Calculated properties

Crystal  Space group  Case  Theory  Remark  Result  lab value
Pt5Cu4  I4/mmm  (110) surface, 11.4 Å film  HSE06 hybrid DFT  -  work function 5.41 eV  -
monoclinic Zr2NiS4  Cm  neutral Zr vacancy defect (Vac_Zr) (7-fold site), 35-atom cell, from the pure elements  HSE06 hybrid DFT  -  defect formation energy 7.01 eV  -
tetragonal V3Mo5  P4/mmm  -  GGA-PBEsol  -  density of electronic states g(E) within roughly 0.4 eV on either side of the Fermi level 0.610 states/eV per atom  -
rhombohedral CoCuAl5(11-20) surface  R3m  7.0 Å film  r2SCAN meta-GGA  -  density of electronic states g(E) within roughly 0.2 eV on either side of the Fermi level 0.375 states/eV per atom; spin polarization near E_F -8.01 %; maximum site-projected spin moment 1.613 Bohr magnetons  -
tetragonal SrAg6As2  P4/mmm  neutral antisite Sr on the Ag sublattice (Sr_Ag) (site 3 of 3), 36-atom cell  r2SCAN+SOC  -  density of electronic states g(E) within roughly 0.4 eV on either side of the Fermi level 0.311 states/eV per atom  -
tetragonal ScTi4Ir5(110) surface  P4/mmm  8.3 Å film  HSEsol  -  work function 4.51 eV  -
orthorhombic lanthanum diselenide (LaSe2)  Pma2  Sb on the Se site (Sb_Se) (site 4 of 4), 1 in 16  r2SCAN meta-GGA  -  calculated energy gap between occupied and unoccupied states 0.000 eV  -
monoclinic IrCo7Ni2(100) surface  C2/m  12.5 Å film  r2SCAN meta-GGA  -  work function 4.41 eV  -
triclinic Ti2WMoC3  P1  Ta on the Mo site (Ta_Mo), 1 in 4  HSE06 hybrid DFT  -  density of electronic states g(E) within roughly 0.4 eV on either side of the Fermi level 0.280 states/eV per atom  -
RhAsS  Pca21  -  r2SCAN meta-GGA  -  volume per atom 16.3 Å³ per atom  -
orthorhombic Pb2CdSe2Te  Immm  neutral Te vacancy defect (Vac_Te), 30-atom cell  HSE06 hybrid DFT  -  calculated energy gap between occupied and unoccupied states 0.000 eV  -
monoclinic YSc2In3N6  Cm  neutral N vacancy defect (Vac_N) (next to 3 In, 2 Sc and 1 Y), 24-atom cell, from the pure elements  r2SCAN meta-GGA  -  defect formation energy 2.95 eV  -
hexagonal ZrW2  P6_3/mmc  -  PET-OMat-S (machine-learned potential)  -  volume per atom 18.8 Å³ per atom  ZrW2 (Fd-3m): volume 18.51 Å³/atom (diffraction)
orthorhombic CuGaSiO4  I2_12_12_1  neutral F interstitial defect (F_i), 28-atom cell  r2SCAN meta-GGA  -  M_tot per cell 1 Bohr magnetons; maximum site-projected spin moment 0.355 Bohr magnetons  -
rhombohedral Ca3Ta3WN7Cl  R3m  far pair  optB86b-vdW  -  density of electronic states g(E) within roughly 0.4 eV on either side of the Fermi level 0.296 states/eV per atom  -
monoclinic V3NiO8  C2  neutral antisite Ni on the vanadium sublattice (Ni_V) (site 1 of 2), 24-atom cell, from the pure elements  r2SCAN meta-GGA  doubtful: it includes the strain energy of another functional's geometry  defect formation energy 4.71 eV  -